Simulation summary

Crystal; Space group; Theory; Remark; Result; experiment
delta-Y2S3; P21/m; PBE; -; volume 24 Å^3/atom; volume 23.57 Å³/atom (293 K, diffraction)
phenacite-type Li2WO4; -; PBE+D3; -; E_form -2.3 eV per atom; formation enthalpy -1603.7 kJ/mol (hexagonal, 298 K)
α-Al2O3; R-3c, no. 167; revPBE; -; incompressibility 221 GPa; bulk modulus 251 GPa (corundum)
Rh2VSn; I4/mmm; vdW-DF2; -; magnetization M 0.4 μB per atom; -
Hg7InS6Cl5; P-1, no. 2; RPBE; it relaxed far from the starting structure; "a-axis lattice constant 9.415 Å; unit-cell edge length b 12.790 Å; c-axis lattice parameter 15.336 Å; α 111.51 °; interaxial angle β 107.78 °; interaxial angle gamma 77.53 °"; -
EuZn2P2; P-3m1, no. 164; r2SCAN0; -; calculated smallest direct band-gap energy Eg,dir 2.32 eV; -
NbSe3; P2_1/m, no. 11; vdW-DF2; -; volume 25 Å^3/atom; volume 21.30 Å³/atom (diffraction)
rutile FeF2; P42/mnm; PBE0; -; volume 12 Å^3/atom; volume 12.17 Å³/atom (diffraction)
CdI2-type GeI2; P-3m1, no. 164; r2SCAN+rVV10; -; cohesive energy E_coh 2.63 eV per atom; cohesive energy 2.31 eV per atom (heats of formation)
Li2GeO3; Cmc2_1, no. 36; LDA; without LO-TO splitting; highest-frequency Γ mode without LO–TO splitting 806 1/cm; -
GdPt; Pnma, no. 62; rVV10; -; "a-axis lattice constant 7.213 Å; unit-cell edge length b 4.568 Å; c-axis lattice parameter 5.691 Å"; a = 7.164, b = 4.458, c = 5.574 Å (diffraction, on the paper's own axes)
hP12-WB2; P6_3/mmc, no. 194; LAK; -; E_form -0.3 eV per atom; -